Simulation summary

WC gives 6H-silicon carbide (+3% biaxial strain parallel to (0001)) a calculated band gap of 1.71 eV. In experiments on unstrained SiC (6H, P63mc), the band gap is 3.03 eV (0 K, indirect).
r2SCAN+rVV10 gives trigonal Nb2MoCN2 [P3m1] a calculated band gap of 0.00 eV.
LDA predicts that an isolated sheet of In2TeSe (uniaxially strained in-plane by +2%, normal to a shortest lattice vector) has a calculated band gap of 1.03 eV.
MS2 predicts that Hg3Zn3SeTe5 [P3m1] (+1.5% biaxial strain in the (0001) plane, other dimensions held) has a calculated band gap of 0.00 eV.
r²SCAN gives monoclinic InCuSSe [Cc] a calculated band gap of 0.28 eV. Experiment gives InCuSSe (alloy, I-42d) a band gap of 1.2 eV.
GGA-PBEsol gives reidite-type hafnium orthosilicate a calculated band gap of 4.87 eV. In experiments on HfSiO4 (amorphous), the band gap is 6.0 eV.
SCAN predicts that orthorhombic In2B3N5 [Fmm2] has a calculated band gap of 2.22 eV.
PBE+D4 predicts that orthorhombic GaIn2Sb2As [Imm2] has a calculated band gap of 0.00 eV.
TASK predicts that tetragonal Mg2GeSiN4 [I-4] (at a pressure of 10 GPa) has a calculated band gap of 4.94 eV.
GGA-PBE predicts that tetragonal Li6NBr3 [I4/m] has a calculated band gap of 2.25 eV.
vdW-DF-cx predicts that monoclinic Cr3Ti3S [Cm] (+1.6% biaxial strain parallel to (010)) has a calculated band gap of 0.00 eV.
LDA gives cubic sodium tantalum oxide [Pm-3m] a calculated band gap of 2.22 eV. As measured, NaTaO3 (Pnma) has an optical gap of 4.0 eV (at room temperature, from the onset of optical absorption).
GGA-PBE gives Ag2CuAl [P3m1] (at 5 GPa) a calculated band gap of 0.00 eV.
r2SCAN+rVV10 predicts that rhombohedral Sn2CdMgO6 [R3] has a calculated band gap of 2.39 eV.
PBE+D3(BJ) gives an isolated sheet of GaIn2Se4 a calculated band gap of 0.00 eV.
GW (G0W0@PBE) gives PbPtF6 [R-3m] a calculated band gap of 4.54 eV.
GGA-PBE predicts that orthorhombic GaInNSb [Pmm2] has a calculated band gap of 0.00 eV.
GGA-PBE gives zinc-blende gallium(III) arsenide [F-43m] a calculated band gap of 0.16 eV. As measured, GaAs (F-43m) has a band gap of 1.4 eV (cubic, 298 K).
GGA-PBE predicts that an isolated sheet of ZrMo2Se6 has a calculated band gap of 0.00 eV.
r²SCAN gives hexagonal Pd6Ge2Si [P-6] (+1% biaxial strain parallel to (0001)) a calculated band gap of 0.00 eV.
LDA gives hexagonal MoWS2Se2 [P-6m2] (-4.5% biaxial strain parallel to (0001)) a calculated band gap of 0.72 eV. Measurements on MoWS2Se2 (alloy, P63/mmc) find an optical gap of 1.74 eV (nanostructure, UV-Vis absorbance).
HSE gives tetragonal AlIn2P2Sb [I-4m2] a calculated band gap of 1.01 eV.
LAK gives trigonal TiZrRuN3 [P3m1] (fixed HfZrTiN3 cell) a calculated band gap of 0.00 eV.
HSEsol gives an isolated sheet of Mo2SSe3 (uniaxial strain of +2% in the sheet plane, transverse to the shortest primitive vector, no Poisson relaxation) a calculated band gap of 2.02 eV.
GGA-PBE gives wurtzite BeO [P63mc] (-3% uniaxial strain along [0001]) a calculated band gap of 7.72 eV. Experimentally, unstrained BeO (wurtzite, P63mc) has a band gap of 10.6 eV.
GW (G0W0@PBE) gives BeZnO2 [P3m1] a calculated band gap of 3.96 eV.
HSE06+D3(BJ) gives monoclinic GeSi2N4 [Pm] (uniaxial strain ε = -1% along [010]) a calculated band gap of 5.48 eV.
HSE06@PBE gives Ag2CO3 [P21/m] (+1.5% biaxial strain in the (100) plane) a calculated band gap of 1.78 eV. In experiments on unstrained Ag2CO3 (monoclinic, P21/m), the band gap is 2.5 eV.
HSE predicts that monoclinic NbScY2O7 [Cm] (+2.4% biaxial strain parallel to (010)) has a calculated band gap of 5.65 eV.
GGA-PBE gives an isolated sheet of Mo2Se2STe a calculated band gap of 1.40 eV.
rev-vdW-DF2 predicts that hexagonal NbWS4 [P-6m2] (at a pressure of 1.5 GPa) has a calculated band gap of 0.00 eV.
HSE06@PBE predicts that monoclinic LuYSi2O7 [C2] has a calculated band gap of 6.52 eV.